Simulation summary

Formula  Space group  Case  Method  Remark  Result  experiment
Hg3S2Se  P3m1  -  Stillinger-Weber (force field)  -  elastic stiffness constant C44 19.96 GPa; νH 0.341; vL (polycrystal) 3.410 km s⁻¹; transverse sound velocity vt of the polycrystalline aggregate 1.675 km s⁻¹; ΘD (elastic) 188.9 K  -
TiHf4CN4  R3m  -  SevenNet-l3i5 (machine-learned potential)  -  elastic stiffness constant C44 146.6 GPa; νH 0.285; vL (polycrystal) 5.964 km s⁻¹; transverse sound velocity vt of the polycrystalline aggregate 3.271 km s⁻¹; ΘD (elastic) 481.1 K  TiHf4CN4 (alloy, Fm-3m): Poisson's ratio 0.25 (sound velocity)
AlGaIn2O6  R3  -  MACE-MPA-0 (machine-learned potential)  -  elastic stiffness constant C44 73.60 GPa; νH 0.307; vL (polycrystal) 6.752 km s⁻¹; transverse sound velocity vt of the polycrystalline aggregate 3.560 km s⁻¹; ΘD (elastic) 529.9 K  -
ordered Hg0.5Zn0.5Se  P3m1  -  SevenNet-l3i5 (machine-learned potential)  -  elastic stiffness constant C44 14.05 GPa; νH 0.349; vL (polycrystal) 3.245 km s⁻¹; transverse sound velocity vt of the polycrystalline aggregate 1.561 km s⁻¹; ΘD (elastic) 173.9 K  -
HfCo6Si2Ge4  P-6m2  -  MACE-MPA-0 (machine-learned potential)  -  elastic stiffness constant C44 78.44 GPa  -
rock-salt lanthanum monosulfide  Fm-3m  -  DFT-PBEsol  -  elastic stiffness constant C44 23.73 GPa; νH 0.292; vL (polycrystal) 5.063 km s⁻¹; transverse sound velocity vt of the polycrystalline aggregate 2.744 km s⁻¹; ΘD (elastic) 314.2 K  Debye temperature 276 K (NaCl type, calorimetric, from specific heat at helium temperatures)
tetragonal hafnia  -  -  SevenNet-l3i5+D3(BJ) (machine-learned potential)  -  elastic stiffness constant C44 24.16 GPa; νH 0.337  HfO2 (phase not stated): Poisson's ratio 0.2
rock-salt ZrN  Fm-3m  -  DFT-PBEsol  -  elastic stiffness constant C44 122.4 GPa; νH 0.255; vL (polycrystal) 8.125 km s⁻¹; transverse sound velocity vt of the polycrystalline aggregate 4.660 km s⁻¹; ΘD (elastic) 675.0 K  C44 138 GPa (rock salt), Poisson's ratio 0.25, Debye temperature 515 K (calorimetric)
ZnCaO2  P3m1  at 0.5 GPa  CHGNet 0.3.0 (machine-learned potential)  -  elastic stiffness constant C44 20.84 GPa; νH 0.388; vL (polycrystal) 5.801 km s⁻¹; transverse sound velocity vt of the polycrystalline aggregate 2.484 km s⁻¹; ΘD (elastic) 338.1 K  -
delta-titanium mononitride  -  -  rev-vdW-DF2  -  elastic stiffness constant C44 166.3 GPa; νH 0.224; vL (polycrystal) 10.05 km s⁻¹; transverse sound velocity vt of the polycrystalline aggregate 5.990 km s⁻¹; ΘD (elastic) 933.2 K  C44 163 GPa (cubic), Poisson's ratio 0.25, longitudinal speed of sound 9.4 km/s (Brillouin scattering), transverse speed of sound 5.72 km/s (Brillouin scattering), Debye temperature 650 K
InGaAl2O6  R3  -  MACE-MPA-0+D3(BJ) (machine-learned potential)  -  elastic stiffness constant C44 97.18 GPa; νH 0.279; vL (polycrystal) 7.744 km s⁻¹; transverse sound velocity vt of the polycrystalline aggregate 4.285 km s⁻¹; ΘD (elastic) 664.5 K  -
ScCsF4  I-4m2  on the lattice of CsGaF4  DFT-PBEsol  -  elastic stiffness constant C44 14.83 GPa; νH 0.328  -
Y2AsPSe8  I-4m2  -  SevenNet-l3i5 (machine-learned potential)  -  elastic stiffness constant C44 14.51 GPa; νH 0.353; vL (polycrystal) 3.427 km s⁻¹; transverse sound velocity vt of the polycrystalline aggregate 1.634 km s⁻¹; ΘD (elastic) 176.5 K  -
Hg3SSeTe  P3m1  on the lattice of Cd3SSeTe  SevenNet-0 (machine-learned potential)  -  elastic stiffness constant C44 5.68 GPa; νH 0.423; vL (polycrystal) 2.688 km s⁻¹; transverse sound velocity vt of the polycrystalline aggregate 0.982 km s⁻¹; ΘD (elastic) 106.0 K  -
ordered AlSe0.75S0.25  P-6m2  -  PET-MAD-S 1.6+D3(BJ) (machine-learned potential)  -  elastic stiffness constant C44 7.48 GPa; νH 0.258  -
Fe2CoPt  P-6m2  -  SevenNet-0 (machine-learned potential)  -  elastic stiffness constant C44 50.69 GPa; νH 0.428; vL (polycrystal) 5.309 km s⁻¹; transverse sound velocity vt of the polycrystalline aggregate 1.883 km s⁻¹; ΘD (elastic) 267.8 K  -
ordered Cd0.5Hg0.5Te  P-4m2  -  DFT-PBEsol  doubtful  elastic stiffness constant C44 17.89 GPa; νH 0.364; vL (polycrystal) 2.918 km s⁻¹; transverse sound velocity vt of the polycrystalline aggregate 1.349 km s⁻¹; ΘD (elastic) 139.1 K  -
NaSr2AsI2  P-6m2  -  PET-MAD-S 1.6 (machine-learned potential)  -  elastic stiffness constant C44 4.71 GPa; νH 0.336; vL (polycrystal) 3.052 km s⁻¹; transverse sound velocity vt of the polycrystalline aggregate 1.518 km s⁻¹; ΘD (elastic) 154.3 K  -
Zn5Co3Ru2  P-6m2  -  SevenNet-0 (machine-learned potential)  -  elastic stiffness constant C44 9.55 GPa; νH 0.419; vL (polycrystal) 3.908 km s⁻¹; transverse sound velocity vt of the polycrystalline aggregate 1.462 km s⁻¹; ΘD (elastic) 208.1 K  -
Hf2GeSiO8  I-4  -  MACE-MPA-0 (machine-learned potential)  -  elastic stiffness constant C44 76.71 GPa; νH 0.311; vL (polycrystal) 6.672 km s⁻¹; transverse sound velocity vt of the polycrystalline aggregate 3.495 km s⁻¹; ΘD (elastic) 535.8 K  -
Mn2HgSeTe2  P3m1  -  SevenNet-l3i5 (machine-learned potential)  not the ground state  elastic stiffness constant C44 9.89 GPa  -
Mo3Ti3C2N4  P3m1  -  PET-MAD-S 1.6 (machine-learned potential)  -  elastic stiffness constant C44 205.4 GPa; νH 0.248; vL (polycrystal) 8.582 km s⁻¹; transverse sound velocity vt of the polycrystalline aggregate 4.968 km s⁻¹; ΘD (elastic) 758.7 K  -
Al5Sb4Bi  I-4m2  -  PET-OMAD-S (machine-learned potential)  -  elastic stiffness constant C44 36.38 GPa  -
AlInCu2O4  P-3m1  -  MACE-MPA-0 (machine-learned potential)  -  elastic stiffness constant C44 23.80 GPa  -